WMoSe4, sheet by WC → ionisation energy 5.5 eV
HfGeO4 (space group Cmmm, #65), (100) facet, 13.1 Å thick film by HSE06@PBE → ionisation energy 9.2 eV
CdO (space group F-43m), (110) surface, 5.5 Å film by optB88-vdW → ionisation energy 5.8 eV
orthorhombic GeSe, sheet, 4L by DFT (r2SCAN) → ionisation energy 4.7 eV [lab value: GeSe (orthorhombic (GeS-type, Pnma)): ionisation energy 5.47 eV (photoemission)]
Mg2H2O3 (space group P-3m1, #164), sheet, 1 monolayer by r2SCAN+D3(BJ) → ionisation energy 4.0 eV
AlTaO4 (space group P2/c, #13), (001) facet, 9.8 Å thick film by DFT-PBEsol → ionisation energy 6.8 eV
ScInN2 (space group Pmmn, #59), (010) facet, 9.1 Å thick film by LAK → ionisation energy 4.3 eV
SnGeBi4Te8 (space group C2/m, #12), sheet, 2L by PBE0@PBE → ionisation energy 5.3 eV
Sc3AlN4 (space group R-3m, #166), (11-20) facet, 6.2 Å thick film by DFT-PBEsol → ionisation energy 3.7 eV
GaAlO3 (space group R3c), (11-20) surface, 9.8 Å film by PBE+D3(BJ) → ionisation energy 7.1 eV
AgAlCl4 (space group C2/m), sheet, 2 layers by PBE+D3 → ionisation energy 6.5 eV
SnGeSSe (space group Pmc21, #26), (110) facet, 5.8 Å thick film by DFT-PBEsol → ionisation energy 4.8 eV